Simulation summary

Compound & Space group & Case & Theory & Remark & V/N [Å^3/atom] & measured \\
\hline
KBiTe₂ & R3m, rhombohedral & - & LDA & - & 35 & - \\
HfTa₂Nb₂ & C2/m, monoclinic & - & LDA & - & 18 & - \\
Mg₂Sc₂Rh₃ & R-3m, rhombohedral & - & PET-MAD-S 1.6 (machine-learned potential) & - & 18 & - \\
Al₃NPAs & Imm2, orthorhombic & - & r²SCAN & - & 17 & - \\
InAl2Sb3 & Pmn21 & - & LDA & - & 30 & - \\
HgPbS & Pmn2₁, orthorhombic & - & LDA & - & 27 & - \\
ordered Mg₀.₅Hg₀.₅O & R-3m, rhombohedral & +1.2% axial strain in the [0001] direction & rev-vdW-DF2 & - & 14 & - \\
gamma-germanium nitride & Fd-3m, cubic & +3% axial strain in the [111] direction & PET-OMat-S (machine-learned potential) & - & 10 & - \\
BaLa2ZnSe5 & I4/mcm & - & GGA-PBEsol & - & 26 & - \\
AgHg₂InSe₄ & Cm, monoclinic & - & r²SCAN & - & 29 & - \\
ordered Ge₀.₅SiSn₀.₅PbC₂ & P1, triclinic & - & r²SCAN & - & 16 & - \\
beta-indium monoselenide & - & -1% axial strain in the [11-20] direction & HSE06+D3 & - & 30 & - \\
MgMn2Au2Sn & Imm2 & - & GGA-PBEsol & not the ground state & 18 & - \\
SiC & P63/mmc & - & GGA-PBEsol & - & 8 & SiC (R3m): volume 10.33 Å³/atom (diffraction) \\
Al6Si5 & R-3c & -0.8% biaxial strain in the (0001) plane & GGA-PBEsol & - & 19 & - \\
Tl₄InBr₃I₂ & C2/m, monoclinic & - & r²SCAN & - & 40 & - \\
HfSnS₂Se₂ & Cm, monoclinic & -1.5% axial strain in the [001] direction & HSE06+D3(BJ) & - & 23 & - \\
ordered Cd₀.₅Zn₀.₅S₀.₇₅Se₀.₂₅ & R3m, rhombohedral & - & LDA & - & 22 & - \\
Pb₇SnS₈ & Fm-3m, cubic & - & HSE & - & 26 & - \\
ordered Ba₀.₅Sr₀.₅F₂ & P4/nmm, tetragonal & 2/2 SL & r²SCAN & - & 18 & - \\
Sr2Zn3HgAl4 & Amm2 & - & r²SCAN & - & 21 & - \\
GeP₂ (germanium diphosphide) & Pa-3, cubic & - & r²SCAN-L & - & 18 & - \\
TiPtAu₂ & Cmcm, orthorhombic & - & GGA-PBEsol & - & 16 & - \\
antiperovskite Sc₃InN & Pm-3m, cubic & - & r²SCAN+rVV10 & - & 18 & volume 17.60 Å³/atom (diffraction) \\
Rb2ThSnS4 & P2/m & - & HSE & - & 30 & - \\
Sr₂Pd₃ & Immm, orthorhombic & - & r²SCAN & - & 23 & - \\
Ca4Zn2NiRu3 & Cm & - & r²SCAN & - & 20 & - \\
La6LuScO2 & Fm-3m & -0.5% biaxial strain in the (001) plane & rMS-RPBEl & - & 27 & - \\
1T-niobium ditelluride & P-3m1, trigonal & -0.5% axial strain in the [1-100] direction & r²SCAN+D3(BJ) & - & 27 & unstrained NbTe2 (C2/m): volume 26.20 Å³/atom (diffraction) \\
NaAg₄Cl₅ & I4/mmm, tetragonal & - & GGA-PBEsol & - & 20 & - \\
Hf₂Pt₂AlSb & I-42d, tetragonal & - & r²SCAN & - & 21 & - \\
CoGe & Pnma & - & HSE & - & 13 & - \\